Computed values

| formula | space group | case | method | remark | result | observed |
|---|---|---|---|---|---|---|
| orthorhombic BaYb2NiO5 | Immm, no. 71 | (100) face, 5.5 Å thick film | optPBE-vdW | doubtful: the cells may be in different spin or electronic states, so their differences needn't come from the stated change; 4f moments left out | largest spin moment on one atom 1.442 μB | - |
| Y4Ni8AlGaGe6 | I-42m | - | LDA | - | density of states within about 0.4 eV of the Fermi level 0.612 states/eV per atom | - |
| monoclinic RuCoNi | C2/m, no. 12 | - | r2SCAN | - | volume 11.8 Å³ per atom | - |
| rhombohedral Au3Sb2 | R-3m, no. 166 | - | vdW-DF3-opt1 | - | density of states within about 0.2 eV of the Fermi level 0.436 states/eV per atom | - |
| NbWS3Se | Pm | neutral Se vacancy, 36-atom cell, from the pure elements | r2SCAN+D3(BJ)+SOC | doubtful: it includes the strain energy of another functional's geometry | formation energy 2.78 eV | - |
| tetragonal YCo4Sn6 | I-42m, no. 121 | (001) face, 4.6 Å thick film | r2SCAN | - | density of states within about 0.2 eV of the Fermi level 0.595 states/eV per atom | - |
| monoclinic CaMnF6 | C2/m, no. 12 | (010) face, 14.3 Å thick film | r2SCAN | - | net magnetic moment 0.38 μB per atom | - |
| orthorhombic Cu2SiS3 | Cmc2_1, no. 36 | - | HSE06 | - | lattice constant a 11.01 Å; lattice constant b 6.424 Å; lattice constant c 6.059 Å | a = 3.684, c = 6.004 Å (high-temperature form, 298 K, on the paper's own axes) |
| tetragonal MoPt5Cu4 | P4/mmm, no. 123 | - | vdW-DF2 | doubtful: it includes the strain energy of another functional's geometry | formation energy -0.05 eV per atom | - |
| tetragonal InSb2O4Br | P4/mmm, no. 123 | neutral interstitial H, 32-atom cell, μi = μi(pure element) | vdW-DF3-opt2 | doubtful: it includes the strain energy of another functional's geometry | formation energy 1.68 eV | - |
| ScGa2Al3N6 | P3m1 | O substituting for N (site 4 of 6), 1 in 18 | HSE06 | - | calculated widest gap near the Fermi level 3.422 eV; calculated gap between filled and empty levels 0.000 eV | - |
| tetragonal ZrTi2V2N5 | I4/mmm, no. 139 | - | PBEsol | - | density of states within about 0.2 eV of the Fermi level 0.560 states/eV per atom | - |
| M-YTaO4 | C2/c, no. 15 | Ge atom occupying a Ta lattice site, site fraction 1/4 | DD-r2SCANH | doubtful: the k-mesh, or the interpolation on it, may be too coarse | calculated widest gap near the Fermi level 5.454 eV | undoped YTaO4 (C2/c): band gap = 5.0 eV (transmittance) |
| monoclinic YSc5AlN7 | Cm, no. 8 | neutral Y-on-Sc antisite defect (site 4 of 5), 28-atom cell, μi = μi(pure element) | PBEsol | - | formation energy 0.93 eV | - |
| orthorhombic Ti4O | Pmmm, no. 47 | - | r2SCAN | - | density of states within about 0.4 eV of the Fermi level 0.653 states/eV per atom | - |
| SrCa3Ir2Au2In8 | Cm | - | PET-OMat-S (machine-learned potential) | - | formation energy -0.49 eV per atom | - |
| trigonal Zn6SSe2Te3 | P3m1, no. 156 | neutral Zn self-interstitial, 36-atom cell, μi = μi(pure element) | PBEsol | - | formation energy 1.82 eV | - |
| SrCuGe | P-6m2 | (11-20) surface, 8.3 Å film | r2SCAN+D3(BJ)+SOC | doubtful: it includes the strain energy of another functional's geometry | surface energy 1.17 J/m² | - |
| orthorhombic Zr3Ti2NbSn2Pb | Amm2, no. 38 | - | r2SCAN | - | density 7.873 g/cm³; mean distance to the nearest neighbour 2.846 Å; lattice constant a 3.899 Å; lattice constant b 12.99 Å; lattice constant c 7.555 Å; mean distance from Ti to its 4 nearest neighbours 2.771 Å | - |
| monoclinic Fe2TiO5 | C2/c, no. 15 | Zr atom occupying a Ti lattice site, site fraction 1/4 | TM | doubtful: it includes the strain energy of another functional's geometry | substitution energy -0.66 eV | - |
| CTAS (Ca3Al3Si2TaO14) | - | neutral Ca vacancy, 46-atom cell, μi = μi(pure element) | vdW-DF-cx | doubtful: it includes the strain energy of another functional's geometry | formation energy 11.25 eV | - |
| Sn2Si5C | Cm | (010) surface, 3.9 Å film | HSE06 | - | ionization potential 4.94 eV | - |
| cubic In2Si2O7 | Fd-3m, no. 227 | Ir atom occupying an In lattice site, site fraction 1/8 | PBEsol | - | substitution energy 3.77 eV | - |
| cubic AgAl | Fd-3m, no. 227 | Zn atom occupying an Al lattice site, site fraction 1/16 | r2SCAN | - | density of states within about 0.4 eV of the Fermi level 0.336 states/eV per atom | - |